Computed values

[PBEsol] Y2NiGa (P4/mmm): D_calc = 6.263 g/cm3, average distance from each atom to its closest neighbor = 2.942 Å, length of lattice vector a = 3.403 Å, c-axis length = 7.013 Å, mean distance d_avg of the 14 nearest atoms from the Ga site = 3.218 Å
[HSE06] TlAlMo2O8 (P-3m1): D_calc = 4.465 g/cm3, average distance from each atom to its closest neighbor = 1.870 Å, length of lattice vector a = 5.557 Å, c-axis length = 7.667 Å, mean distance d_avg of the 12 nearest atoms from the Tl site = 3.183 Å
[rVV10] AtBr3 (Cmc21): D_calc = 5.270 g/cm3, average distance from each atom to its closest neighbor = 2.776 Å, length of lattice vector a = 7.048 Å, lattice parameter b = 9.382 Å, c-axis length = 8.571 Å, mean first-shell distance ⟨R⟩ for the Br site = 2.879 Å
[r2SCAN] InGa3Sb4 (R3m): D_calc = 5.535 g/cm3, average distance from each atom to its closest neighbor = 2.674 Å, length of lattice vector a = 4.411 Å, c-axis length = 43.32 Å, mean distance d_avg of the 4 nearest atoms from the Sb site = 2.704 Å
[r2SCAN] NaH2N (Pmmn): D_calc = 1.719 g/cm3, average distance from each atom to its closest neighbor = 1.367 Å, length of lattice vector a = 3.339 Å, lattice parameter b = 3.929 Å, c-axis length = 5.745 Å, average bond length from Na to its 11 closest atoms = 2.567 Å; vs measured: NaH2N (orthorhombic, Fddd): density = 1.39 g/cm³
[r2SCAN] FeBi2 (Pnnm): D_calc = 10.38 g/cm3, average distance from each atom to its closest neighbor = 2.736 Å, length of lattice vector a = 5.906 Å, lattice parameter b = 6.885 Å, c-axis length = 3.730 Å, mean distance d_avg of the 4 nearest atoms from the Bi site = 2.833 Å
[r2SCAN] LuSc3O6 (R3): D_calc = 5.563 g/cm3, average distance from each atom to its closest neighbor = 2.076 Å, length of lattice vector a = 5.408 Å, c-axis length = 14.35 Å, mean distance d_avg of the 3 nearest atoms from the Lu site = 2.159 Å
[r2SCAN] BaRaCaSeO6 (F-43m): D_calc = 6.798 g/cm3, average distance from each atom to its closest neighbor = 2.094 Å, length of lattice vector a = 8.268 Å, mean distance d_avg of the 6 nearest atoms from the Se site = 1.824 Å
[r2SCAN] Ru4RhAl (P-6m2): D_calc = 10.86 g/cm3, average distance from each atom to its closest neighbor = 2.620 Å, length of lattice vector a = 2.735 Å, c-axis length = 12.61 Å, mean distance d_avg of the 12 nearest atoms from the Al site = 2.675 Å
[r2SCAN] C15 LaPt2: D_calc = 14.69 g/cm3, average distance from each atom to its closest neighbor = 2.924 Å, length of lattice vector a = 7.821 Å, mean distance d_avg of the 6 nearest atoms from the Pt site = 2.765 Å; vs measured: a = 7.774 Å (diffraction)
[HSE06] Sr6SnGeNF (F-43m): D_calc = 4.492 g/cm3, average distance from each atom to its closest neighbor = 2.752 Å, length of lattice vector a = 10.35 Å, mean distance d_avg of the 12 nearest atoms from the Ge site = 3.661 Å
[r2SCAN] Cr3Rh (Pm-3m): D_calc = 8.868 g/cm3, average distance from each atom to its closest neighbor = 2.578 Å, length of lattice vector a = 3.646 Å, mean distance d_avg of the 12 nearest atoms from the Cr site = 2.578 Å
[r2SCAN] AgTl2GaF6 (P-3m1): D_calc = 6.343 g/cm3, average distance from each atom to its closest neighbor = 2.145 Å, length of lattice vector a = 5.919 Å, c-axis length = 6.043 Å, mean distance d_avg of the 6 nearest atoms from the Ag site = 2.467 Å
[r2SCAN] AgGaSeTe (I212121): D_calc = 5.758 g/cm3, average distance from each atom to its closest neighbor = 2.550 Å, length of lattice vector a = 6.099 Å, lattice parameter b = 6.309 Å, c-axis length = 11.52 Å, mean distance d_avg of the 4 nearest atoms from the Ga site = 2.531 Å
[HSE06] ScSbTi4O11 (Cm): D_calc = 4.378 g/cm3, average distance from each atom to its closest neighbor = 1.877 Å, length of lattice vector a = 14.88 Å, lattice parameter b = 3.683 Å, c-axis length = 9.930 Å, ∠(a, c) of the conventional cell = 131.9 °
[r2SCAN] BaMgAg2 (R-3m): D_calc = 5.469 g/cm3, average distance from each atom to its closest neighbor = 2.958 Å, length of lattice vector a = 4.828 Å, c-axis length = 17.03 Å, mean distance d_avg of the 10 nearest atoms from the Ag site = 3.163 Å
[r2SCAN] Mg4AuSn (I422): D_calc = 5.200 g/cm3, average distance from each atom to its closest neighbor = 2.898 Å, length of lattice vector a = 6.780 Å, c-axis length = 5.737 Å, mean distance d_avg of the 10 nearest atoms from the Sn site = 2.904 Å
[r2SCAN] In3Ga5Sb8 (R3m): D_calc = 5.540 g/cm3, average distance from each atom to its closest neighbor = 2.688 Å, length of lattice vector a = 4.452 Å, c-axis length = 87.36 Å, mean distance d_avg of the 4 nearest atoms from the Sb site = 2.729 Å
[r2SCAN] CdPtAgAu5 (Immm): D_calc = 16.74 g/cm3, average distance from each atom to its closest neighbor = 2.895 Å, length of lattice vector a = 5.856 Å, lattice parameter b = 5.866 Å, c-axis length = 8.086 Å, average bond length from Pt to its 12 closest atoms = 2.907 Å
[r2SCAN] NbIrCoAl (F-43m): D_calc = 10.71 g/cm3, average distance from each atom to its closest neighbor = 2.653 Å, length of lattice vector a = 6.128 Å, mean distance d_avg of the 8 nearest atoms from the Nb site = 2.653 Å
[r2SCAN] CaRuO3 (Cmcm): D_calc = 5.645 g/cm3, average distance from each atom to its closest neighbor = 2.058 Å, length of lattice vector a = 3.153 Å, lattice parameter b = 9.701 Å, c-axis length = 7.277 Å, mean distance d_avg of the 6 nearest atoms from the Ru site = 1.999 Å; vs measured: a = 3.115, b = 9.827, c = 7.296 Å (powder XRD, on the paper's own axes)
[r2SCAN] V3MoSi2 (Cmmm): D_calc = 6.334 g/cm3, average distance from each atom to its closest neighbor = 2.538 Å, length of lattice vector a = 4.028 Å, lattice parameter b = 11.81 Å, c-axis length = 3.362 Å, mean distance d_avg of the 12 nearest atoms from the V site = 2.681 Å
[r2SCAN] Ba4MgSe5 (R-3m): D_calc = 4.858 g/cm3, average distance from each atom to its closest neighbor = 3.185 Å, length of lattice vector a = 4.538 Å, c-axis length = 55.68 Å, mean distance d_avg of the 6 nearest atoms from the Ba site = 3.281 Å
[PBEsol] CsSnCl2Br (Cm): D_calc = 3.730 g/cm3, average distance from each atom to its closest neighbor = 2.895 Å, length of lattice vector a = 7.816 Å, lattice parameter b = 7.815 Å, c-axis length = 5.872 Å, ∠(a, c) of the conventional cell = 92.46 °
[r2SCAN] TaVNbRu (Imma): D_calc = 11.35 g/cm3, average distance from each atom to its closest neighbor = 2.725 Å, length of lattice vector a = 6.268 Å, lattice parameter b = 6.316 Å, c-axis length = 6.293 Å, average bond length from Ta to its 8 closest atoms = 2.725 Å
[r2SCAN] LuGaAl2Se6 (R3m): D_calc = 5.106 g/cm3, average distance from each atom to its closest neighbor = 2.468 Å, length of lattice vector a = 3.864 Å, c-axis length = 58.28 Å, mean first-shell distance ⟨R⟩ for the Se site = 2.684 Å
[r2SCAN] Zr3Mo2 (R-3m): D_calc = 7.852 g/cm3, average distance from each atom to its closest neighbor = 2.757 Å, length of lattice vector a = 4.806 Å, c-axis length = 14.77 Å, mean distance d_avg of the 14 nearest atoms from the Zr site = 3.146 Å
[r2SCAN] Ir2Al3 (P-3m1): D_calc = 9.978 g/cm3, average distance from each atom to its closest neighbor = 2.496 Å, length of lattice vector a = 4.180 Å, c-axis length = 5.119 Å, mean distance d_avg of the 11 nearest atoms from the Ir site = 2.664 Å
[r2SCAN] InGa3AsBi3 (R3m): D_calc = 6.820 g/cm3, average distance from each atom to its closest neighbor = 2.668 Å, length of lattice vector a = 4.441 Å, c-axis length = 43.88 Å, mean distance d_avg of the 4 nearest atoms from the Bi site = 2.776 Å
[r2SCAN] InB4N2As3 (R3m): D_calc = 5.409 g/cm3, average distance from each atom to its closest neighbor = 1.869 Å, length of lattice vector a = 3.005 Å, c-axis length = 48.40 Å, mean first-shell distance ⟨R⟩ for the B site = 1.896 Å
[r2SCAN] PtCu3 (I4/mmm): D_calc = 12.77 g/cm3, average distance from each atom to its closest neighbor = 2.592 Å, length of lattice vector a = 3.721 Å, c-axis length = 14.49 Å, shortest interatomic distance involving Pt = 2.594 Å
[r2SCAN] rock-salt GaN (Fm-3m): D_calc = 7.376 g/cm3, average distance from each atom to its closest neighbor = 2.112 Å, length of lattice vector a = 4.225 Å, mean distance d_avg of the 6 nearest atoms from the Ga site = 2.112 Å; vs measured: GaN (wurtzite, P63mc): density = 6.1 g/cm³ (300 K)